Calculated properties

CoPd2PtSe6 (R-3) / PET-OMat-S (machine-learned potential) / shear modulus (Hill average): 23.17 GPa / Young's modulus (Hill average): 60.26 GPa / elastic constant C11: 102.1 GPa / elastic constant C12: 49.37 GPa / elastic constant C13: 31.61 GPa / elastic constant C33: 54.70 GPa
Ag2H2F5 (Immm), (010) surface, 9.6 Å film / SevenNet-0 (machine-learned potential) / surface energy: 0.09 J/m2
AsHf4PSb2 (P-3m1), (11-20) facet, 5.7 Å film / HISS / calculated band gap: 0.00 eV
Ca2MgPt2, (100) film, about 9 Å thick, with Sr for the outermost Ca / HSE06 / work function: 2.86 eV
Br2Cl4Rb2Zr (I4/m) / HSE06 / calculated widest gap near the Fermi level: 4.471 eV / calculated gap between filled and empty levels: 4.471 eV; vs experiment: Br2Cl4Rb2Zr (alloy, Fm-3m): optical gap = 3.78 eV (optical band gap)
SeSi2, neutral Si_{Se} center in a sheet, 24-atom cell / HSE06 / electron affinity: 4.50 eV
Au2Ba3Ge4 (C2/m) / r²SCAN / density of states within about 0.4 eV of the Fermi level: 0.468 states/eV per atom
AlScZr2 (P4/mmm), Hf_{Zr} center, 25% Hf / r²SCAN / lattice constant a: 4.365 Å / lattice constant c: 4.374 Å / mean distance from the doped site to its 12 nearest neighbours: 3.089 Å / change in volume per atom: -0.686 %
In4P4SZn (R3m) / HSE06 / calculated band gap: 1.38 eV
AlAuTi (I4mm) / OFR2 (remark: doubtful: it includes the strain energy of another functional's geometry) / energy of formation: -0.45 eV/atom
Ga2Al3PSb4 (C2) / r²SCAN / volume: 27.3 Å³/atom
HfS4Se2Zr2 (P-3m1), neutral S_{Se} center, 36-atom cell / r2SCAN+D3(BJ) / mean outward shift of the defect site's first shell of neighbours: -0.027 Å / largest shift of a host atom: 0.029 Å